- trigonal AlGa3N4 (P3m1): DFT-PBEsol crystal density 5.444 g/cm^3, mean nearest-neighbor separation 1.925 Å, a-axis lattice constant 3.164 Å, c-axis lattice parameter 10.28 Å, mean Ga-site bond distance (CN = 4) 1.942 Å
- hexagonal Mg9Co2K (P6/mmm): LAK total magnetic moment per atom 0.2 μB per atom
- trigonal VGaCGe (P3m1), 3 GPa: revPBE (remark: doubtful) total magnetic moment per atom 0.2 μB per atom
- monoclinic ZnMg5O6 (C2/m), under uniaxial strain of -1.2% in the [100] direction: HSE06@PBE calculated bandgap energy 5.5 eV
- rhombohedral HfSc2BaO6 (R32): SevenNet-l3i5 (machine-learned potential) V/N 14 A^3/atom
- cubic bismuth monotelluride (Fm-3m), (110) biaxial strain, ε = +0.5%: TPSS near-Fermi-level density of states (DOS, window half-width ≈ 0.2 eV) 0.833 states/eV per atom
- monoclinic Hf3Ge3N8 (C2): HSE06@PBE calculated Eg (direct) 3.024 eV
- cubic SrSnO3 (Pm-3m): PET-MAD-S 1.6 (machine-learned potential) GH 102.0 GPa, VRH Young's modulus 252.4 GPa, stiffness matrix element C11 322.2 GPa, stiffness matrix element C12 79.59 GPa, stiffness matrix element C44 90.76 GPa, Poisson's ratio (Hill) 0.238
- hexagonal Hf3Si3N8 (P-6): DFT-PBEsol calculated bandgap energy 2.3 eV
- wurtzite GaP (P63mc), +2.4% uniaxial strain along [11-20]: DFT-PBE lowest optical-branch frequency at the BZ center (negative for an imaginary mode) 76.32 cm⁻¹
- orthorhombic Nb2HfCN2 (Imm2), under uniaxial strain of +2.4% in the [010] direction: DFT-PBEsol V/N 11 A^3/atom
- PbGe5C6 (P3m1): PET-MAD-S 1.6 (machine-learned potential) bulk modulus 163 GPa
- orthorhombic lithium gallium selenide (Ibam): MACE-MPA-0 (machine-learned potential) V/N 26 A^3/atom; vs experiment: LiGaSe2 (Pna21): volume = 22.98 Å³/atom (diffraction)
- CsKF2 (R-3m), at 2 GPa: DFT-PBEsol V/N 21 A^3/atom
- C15 Cr2Nb (Fd-3m), (001) biaxial strain, ε = -1.2%: DFT-PBEsol V/N 13 A^3/atom; vs experiment: unstrained Cr2Nb (Fd-3m): volume = 14.13 Å³/atom (diffraction)
- trigonal Mo3WSe2Te6 (P3m1): rVV10 (remark: doubtful) harmonic mean of the directional hole effective masses 0.720 m0